Experiment gives Cs2NaFeCl6 (Fm-3m) a highest zone-centre phonon of 299.7 cm⁻¹ (single crystal, 110 K, polarised Raman scattering). Calculations on cubic cesium sodium iron chloride with PBE (remark: without LO-TO splitting) yield a highest phonon wavenumber at q = 0 (without LO–TO splitting) of 266 cm-1.

As measured, CaS (Fm-3m) has a highest zone-centre phonon of 229 cm⁻¹ (single crystal, infrared reflection). With LDA, we obtain for rock-salt CaS (Fm-3m) (remark: without LO-TO splitting) a highest phonon wavenumber at q = 0 (without LO–TO splitting) of 242 cm-1.

Experimentally, LiBr (Fm-3m) has a highest zone-centre phonon of 171 cm⁻¹ (film, 295 K, far-infrared transmission minimum). Calculations on NaCl-type lithium bromide with LDA (remark: without LO-TO splitting) yield a highest phonon wavenumber at q = 0 (without LO–TO splitting) of 196 cm-1.

Calculations on monoclinic Ba2CuTeO6 (C2/m) with RPBE (remark: it relaxed far from the starting structure; without LO-TO splitting) yield a highest phonon wavenumber at q = 0 (without LO–TO splitting) of 617 cm-1.

With vdW-DF3-opt2, we obtain for skutterudite cobalt triarsenide (remark: without LO-TO splitting) a highest phonon wavenumber at q = 0 (without LO–TO splitting) of 312 cm-1.

In experiments on PdSe2 (Pbca), the highest zone-centre phonon is 271.5 cm⁻¹ (orthorhombic puckered pentagonal layered, 300 K, Raman). Calculations on orthorhombic PdSe2 (Pbca) with BEEF-vdW (remark: without LO-TO splitting) yield a highest phonon wavenumber at q = 0 (without LO–TO splitting) of 249 cm-1.

Experimentally, CuInS2 (I-42d) has a highest zone-centre phonon of 328 cm⁻¹ (infrared spectroscopy). Calculations on chalcopyrite CuInS2 (I-42d) with r2SCANh (remark: without LO-TO splitting) yield a highest phonon wavenumber at q = 0 (without LO–TO splitting) of 328 cm-1.

When BAs (F-43m) is measured, the highest zone-centre phonon is 698 cm⁻¹ (zinc blende, single crystal, 294 K, Raman spectroscopy). With revPBE+D3, we obtain for cubic boron monoarsenide (F-43m) (remark: without LO-TO splitting) a highest phonon wavenumber at q = 0 (without LO–TO splitting) of 710 cm-1.

Experimentally, NiO (Fm-3m) has a highest zone-centre phonon of 399 cm⁻¹ (at room temperature, by infrared reflectivity, on a single crystal). With r2SCAN+D3, we obtain for NiO (Fm-3m) (remark: D3 may have made this false; without LO-TO splitting) a highest phonon wavenumber at q = 0 (without LO–TO splitting) of 391 cm-1.

In experiments on Ti3GeC2 (P63/mmc), the highest zone-centre phonon is 664 cm⁻¹ (highest Raman-active mode, A1g, Raman spectroscopy). Calculations on 312 MAX phase Ti3GeC2 with B3LYP (remark: without LO-TO splitting) yield a highest phonon wavenumber at q = 0 (without LO–TO splitting) of 675 cm-1.

Measurements on CoSb3 (Im-3) find a highest zone-centre phonon of 275 cm⁻¹ (infrared reflectivity). With HSE06+D3, we obtain for CoSb3 (Im-3) (remark: without LO-TO splitting) a highest phonon wavenumber at q = 0 (without LO–TO splitting) of 307 cm-1.

In the lab, KHF2 (I4/mcm) shows a highest zone-centre phonon of 1450 cm⁻¹ (infrared absorption between 90 and 293 K). With r2SCANh, we obtain for α-KHF2 (I4/mcm) (remark: without LO-TO splitting) a highest phonon wavenumber at q = 0 (without LO–TO splitting) of 1357 cm-1.

As measured, TlBr (Pm-3m) has a zone-centre TO phonon of 43 cm⁻¹ (infrared reflectivity oscillator fit). With vdW-DF3-opt2, we obtain for CsCl-type TlBr (Pm-3m) (remark: without LO-TO splitting) a highest phonon wavenumber at q = 0 (without LO–TO splitting) of 44 cm-1.

When CuSbS2 (orthorhombic chalcostibite, Pnma) is measured, the highest zone-centre phonon is 332 cm⁻¹ (film, Raman spectroscopy). With optB86b-vdW, we obtain for chalcostibite copper antimony disulphide (remark: without LO-TO splitting) a highest phonon wavenumber at q = 0 (without LO–TO splitting) of 332 cm-1.

When CeO2 (Fm-3m) is measured, the highest zone-centre phonon is 465 cm⁻¹ (fluorite). Calculations on cubic ceric oxide with SCAN (remark: without LO-TO splitting) yield a highest phonon wavenumber at q = 0 (without LO–TO splitting) of 431 cm-1.

In experiments on C (Fd-3m), the highest zone-centre phonon is 1332.3 cm⁻¹ (diamond, triply degenerate, only first-order mode, Raman). With BEEF-vdW, we obtain for diamond (carbon) (remark: without LO-TO splitting) a highest phonon wavenumber at q = 0 (without LO–TO splitting) of 1299 cm-1.

When LiF (Fm-3m) is measured, the highest zone-centre phonon is 305.2 cm⁻¹. Calculations on LiF (Fm-3m) with RPBE (remark: without LO-TO splitting) yield a highest phonon wavenumber at q = 0 (without LO–TO splitting) of 228 cm-1.

Experiment gives AlTi4N3 (P63/mmc) a highest zone-centre phonon of 596 cm⁻¹ (highest Raman-active mode, E1g, Raman spectroscopy). Calculations on AlTi4N3 MAX phase with MS2 (remark: without LO-TO splitting) yield a highest phonon wavenumber at q = 0 (without LO–TO splitting) of 614 cm-1.

In the lab, GaN (P63mc) shows a highest zone-centre phonon of 692 cm⁻¹ (300 K, inelastic x-ray scattering). With vdW-DF2, we obtain for wurtzite gallium mononitride (P63mc) (remark: without LO-TO splitting) a highest phonon wavenumber at q = 0 (without LO–TO splitting) of 617 cm-1.

Calculations on trigonal caesium hexafluorohafnate (P-3m1) with PBEsol, harmonic, on the crystal relaxed again in that (remark: without LO-TO splitting) yield a highest phonon wavenumber at q = 0 (without LO–TO splitting) of 572 cm-1.

With r2SCAN, harmonic, we obtain for chalcopyrite ZnSnP2 (I-42d) (remark: without LO-TO splitting) a highest phonon wavenumber at q = 0 (without LO–TO splitting) of 356 cm-1.

As measured, InSb (F-43m) has a highest zone-centre phonon of 179.6 cm⁻¹ (zincblende, 300 K, polarized micro-Raman). With AM05, we obtain for zinc-blende indium monoantimonide (F-43m) (remark: without LO-TO splitting) a highest phonon wavenumber at q = 0 (without LO–TO splitting) of 171 cm-1.

Measurements on KF (Fm-3m) find a highest zone-centre phonon of 185.8 cm⁻¹. Calculations on B1 potassium fluoride with PET-OMat, harmonic, on a structure that the potential relaxed and DFT didn't (remark: without LO-TO splitting) yield a highest phonon wavenumber at q = 0 (without LO–TO splitting) of 169 cm-1.

Calculations on rhombohedral cadmium dichloride (R-3m) with r2SCAN+D4 (remark: without LO-TO splitting) yield a highest phonon wavenumber at q = 0 (without LO–TO splitting) of 230 cm-1.

Measurements on CsCl (Pm-3m) find a highest zone-centre phonon of 101 cm⁻¹ (film, far-infrared transmission). Calculations on B2 caesium chloride with vdW-DF-cx (remark: without LO-TO splitting) yield a highest phonon wavenumber at q = 0 (without LO–TO splitting) of 100 cm-1.

Experimentally, LiH (Fm-3m) has a highest zone-centre phonon of 592.4 cm⁻¹. With LAK, we obtain for cubic lithium hydride (Fm-3m) (remark: without LO-TO splitting) a highest phonon wavenumber at q = 0 (without LO–TO splitting) of 626 cm-1.

Calculations on AgGaTe2 (I-42d) with rev-vdW-DF2 (remark: without LO-TO splitting) yield a highest phonon wavenumber at q = 0 (without LO–TO splitting) of 194 cm-1.

As measured, AlAs (F-43m) has a highest zone-centre phonon of 363 cm⁻¹ (zinc blende, Raman). With B3LYP, we obtain for zinc-blende aluminium arsenide (F-43m) (remark: without LO-TO splitting) a highest phonon wavenumber at q = 0 (without LO–TO splitting) of 351 cm-1.

With HSEsol, we obtain for hexagonal Ti2InC (P63/mmc) (remark: without LO-TO splitting) a highest phonon wavenumber at q = 0 (without LO–TO splitting) of 671 cm-1.

As measured, CuInO2 (R-3m) has a highest zone-centre phonon of 678 cm⁻¹ (3-layer polytype, powder, Raman). With LAK, we obtain for delafossite CuInO2 (R-3m) (remark: without LO-TO splitting) a highest phonon wavenumber at q = 0 (without LO–TO splitting) of 651 cm-1.

When Co3O4 (Fd-3m) is measured, the highest zone-centre phonon is 689.6 cm⁻¹ (polycrystal, 295 K, Raman). Calculations on cubic cobaltosic oxide with PBE+D3 (remark: D3 may have made this false; without LO-TO splitting) yield a highest phonon wavenumber at q = 0 (without LO–TO splitting) of 633 cm-1.

Measurements on CdS (F-43m) find a highest zone-centre phonon of 246 cm⁻¹ (film, 4.1 nm, 100 K, in situ resonant Raman). Calculations on wurtzite CdS (P63mc) with r2SCANh (remark: without LO-TO splitting) yield a highest phonon wavenumber at q = 0 (without LO–TO splitting) of 300 cm-1.